GGA-PBEsol gives CaKCO3F (space group P-6m2, No. 187) (biaxially strained by -3.6% in the (0001) plane) an εs of 7. optB86b-vdW predicts that TaWO4 (space group P-6m2) (+1.5% biaxial strain in the (0001) plane, other dimensions held) has a computed Eg of 0.0 eV. GGA-PBEsol gives TaSiCSn (space group Pmn21, No. 31) an enthalpy of formation of 0.3 eV per atom. r2SCAN meta-GGA gives GaInSeTe (space group Fmmm, No. 69) (biaxially strained by +2.25% in the (001) plane) a unit-cell parameter a of 6.733 angstrom, a lattice parameter b of 12.02 angstrom, a lattice parameter c of 11.70 angstrom, a ρ_calc of 5.485 g/cm^3, an average nearest-neighbour interatomic distance of 2.729 angstrom and a shortest center-to-vertex distance in the Ga coordination polyhedron of 2.443 angstrom. GGA-PBEsol gives the barium ruthenium tantalum oxide Ba2RuTaO6 (space group P4/mmm, No. 123) an average volume per atom of 13 Å^3/atom. PBE+D3(BJ) gives CaAsTe3 (space group R-3, No. 148) an enthalpy of formation of -0.5 eV per atom. GGA-PBEsol predicts that TiPd6Ge3Si3 (space group P-6m2) has an electronic DOS in a window of about ±0.4 eV centered on the Fermi energy of 0.523 states/eV per atom, a spin polarization around the Fermi energy of 5.21 % and a maximum local spin moment of 0.512 μ_B. MACE-MPA-0 (machine-learned potential) predicts that the strontium titanium rhenium oxide Sr2TiReO6 (space group Fm-3m, No. 225) has a lowest zone-centre optic mode frequency (negative when imaginary) of -73.80 cm^-1. r2SCAN meta-GGA predicts that InGa2AlSb4 (space group P1) (P1 order with 67% unlike pairs) (remark: doubtful: the gap is so narrow that the bands may be inverted) has a CBM effective mass of 0.02 m₀. GGA-PBEsol predicts that the indium gallium aluminum nitride In3Ga2AlN6 (space group P3m1, No. 156) has a computed lowest direct bandgap of 0.432 eV. GGA-PBE gives NbW2Mo3C6 (space group P3m1) (+3% uniaxial strain along [11-20]) an average volume per atom of 11 Å^3/atom. GGA-PBEsol gives CuInSe2 (space group P-4m2) (at 1.5 GPa) (remark: doubtful) a lowest zone-centre optic mode frequency (negative when imaginary) of 33.24 cm^-1. GGA-PBE gives the bismuth manganese aluminum oxide Bi2MnAlO6 (space group Amm2, No. 38) (remark: doubtful) an electronic DOS in a window of about ±0.2 eV centered on the Fermi energy of 0.092 states/eV per atom and a spin polarization around the Fermi energy of 89.37 %. GGA-PBE gives the lanthanum iron aluminum oxide La2FeAlO6 (space group R-3, No. 148) (biaxially strained by -1.6% in the (0001) plane) a net spin moment of 0.5 Bohr magnetons per atom. PBE0 predicts that the tin silicide SnSi7 (space group P-43m, No. 215) has a computed lowest direct bandgap of 1.542 eV. PBE+D3(BJ) gives the indium gallium selenide InGaSe2 (space group R3m, No. 160) a ρ_calc of 5.317 g/cm^3, an average nearest-neighbour interatomic distance of 2.572 angstrom, a unit-cell parameter a of 3.897 angstrom, a lattice parameter c of 24.40 angstrom and a mean distance between the selenium site and the 3 closest atoms of 2.574 angstrom. HSE06@PBE gives Ga2GeSiO7 (space group Cm, No. 8) a computed Eg of 4.2 eV. MACE-MPA-0 (machine-learned potential) gives PbSi2N4 (space group I-42d, No. 122) a Hill-averaged shear modulus GH of 55.36 GPa, a VRH Young's modulus of 146.9 GPa, a stiffness matrix element C11 of 206.7 GPa, a stiffness matrix element C12 of 100.9 GPa, a stiffness matrix element C13 of 122.6 GPa and a stiffness matrix element C33 of 169.0 GPa. PET-OMat-S (machine-learned potential) gives the cobalt nickel germanide CoNiGe4 (space group R-3m, No. 166) an enthalpy of formation of -0.2 eV per atom. GGA-PBE predicts that Al3B5Ge (space group Amm2, No. 38) has an average volume per atom of 11 Å^3/atom. PBEsol+SOC gives rock salt ZrN (biaxially strained by +2.4% in the (001) plane) an electronic DOS in a window of about ±0.2 eV centered on the Fermi energy of 0.347 states/eV per atom and an average Fermi velocity of 9.656 10⁵ m/s. AM05 gives the titanium platinum silicide TiPtSi (space group Pnma, No. 62) (at the lattice parameters of ZrPtSi) a computed Eg of 0.0 eV. PW91 predicts that Pt3Pd2Ni2 (space group R3m) has a net spin moment of 0.4 Bohr magnetons per atom. GGA-PBEsol predicts that the barium manganese oxide BaMnO3 (space group P63mc, No. 186) (antiferromagnetic order between adjacent (10-10) planes) has an average volume per atom of 13 Å^3/atom. In the lab, BaMnO3 (P63/mmc) shows a volume of 13.03 Å³/atom (diffraction). r2SCAN meta-GGA predicts that the iron hafnium niobium oxide FeHf2NbO8 (space group Cmm2, No. 35) has an enthalpy of formation of -3.1 eV per atom. PBE+U predicts that BaAgCrF6 (space group P-31c) has a unit-cell parameter a of 5.919 angstrom and a lattice parameter c of 10.52 angstrom. SevenNet-0 (machine-learned potential) gives In2TeS (space group R-3m, No. 166) an average volume per atom of 27 Å^3/atom. GGA-PBE gives the platinum silicide PtSi (space group Pm-3m, No. 221) (at a pressure of 1.5 GPa) an electronic DOS in a window of about ±0.2 eV centered on the Fermi energy of 0.343 states/eV per atom and an average Fermi velocity of 9.569 10⁵ m/s. r2SCAN meta-GGA gives alpha-VAg3O4 (biaxially strained by -1.5% in the (001) plane) a lowest zone-centre optic mode frequency (negative when imaginary) of 41.30 cm^-1, a mean electronic dielectric constant ε∞ of 5.814 and a n_avg (long-wavelength limit, mean over directions) of 2.411. GLLB-SC predicts that the gallium nitride GaN (space group P63/mmc, No. 194) has a computed Eg of 3.0 eV. As measured, GaN (wurtzite, P63mc) has a band gap of 3.4 eV (optical). DFT-LDA gives fcc Cu an electronic DOS in a window of about ±0.2 eV centered on the Fermi energy of 0.279 states/eV per atom, an average Fermi velocity of 11.50 10⁵ m/s, a Hill-averaged shear modulus GH of 71.43 GPa, a VRH Young's modulus of 191.6 GPa, a stiffness matrix element C11 of 248.3 GPa and a stiffness matrix element C12 of 177.9 GPa. In experiments on Cu (Fm-3m), the shear modulus is 46 GPa (fcc), the Young's modulus is 117 GPa (bulk material), the C11 is 169 GPa (fcc) and the C12 is 121.4 GPa (A1, single crystal, 298 K, adiabatic). GGA-PBEsol gives the magnesium cadmium oxide Mg3Cd2O5 (space group I4/mmm, No. 139) (biaxially strained by -1.2% in the (100) plane) a CBM effective mass of 0.23 m₀.